Computed values

| crystal | symmetry | case | functional | remark | result | measured |
|---|---|---|---|---|---|---|
| CuAg2TeS3Cl | No. 8 | - | AM05 | - | formation energy -0.1 eV per atom | - |
| ordered GaTe0.5Se0.5 | No. 160 | nanosheet, 3 ML | HSE06@PBE | doubtful | ionization energy 5.6 eV | - |
| ScAl3O6 | No. 146 | v_Al^× center (site 3 of 3), 40-atom supercell, referenced to the pure elements | r2SCAN+rVV10 | - | formation energy 12.8 eV | - |
| MgCd2Te3 | No. 44 | (010) face, 20.6 Å thick | HSE06@PBE | - | computed band gap 2.2 eV | - |
| CuZr | No. 166 | - | DFT (PBEsol) | - | density of states within about 0.4 eV of the Fermi level 1.101 states/eV per atom | - |
| MoCoSi | No. 216 | - | r2SCAN meta-GGA | doubtful | density of states within about 0.4 eV of the Fermi level 0.838 states/eV per atom; spin polarisation near the Fermi level 65.85 % | - |
| Hf2ZrS6 | No. 12 | nanosheet, 2 ML | HSE06@PBE | - | electron affinity 4.9 eV | - |
| CuGaSSe | No. 24 | - | PBE+D3(BJ) | - | computed gap between filled and empty levels 0.148 eV | - |
| Na2BrF | No. 123 | - | PET-MAD-S 1.6 (machine-learned potential) | - | volume 21 Å³ per atom | - |
| ScGaAl2N4 | No. 8 | Sc_i^× center, calculated in a cell of 32 atoms | DFT (PBEsol) | - | largest shift of a host atom 2.565 Å | - |
| c-boron nitride | - | (110) face, 7.7 Å thick | revTPSS | - | ionization energy 6.6 eV | - |
| CoAl6 | No. 139 | - | SevenNet-l3i5 (machine-learned potential) | - | lowest optical phonon at the zone centre (negative if imaginary) 45.07 cm⁻¹ | - |
| Ge3SnSi2N8 | C2 | - | r2SCAN meta-GGA | - | mean electronic relative permittivity 5.203 | - |
| Y8BiSb3S6 | No. 187 | - | revPBE | - | computed band gap 0.0 eV | - |
| theta-Al2Cu | - | - | EAM (force field) | - | volume 15 Å³ per atom | volume 14.96 Å³/atom (diffraction) |
| YCu | No. 221 | (110) face, 9.7 Å thick | DFT (PBE) | - | work function 3.2 eV | - |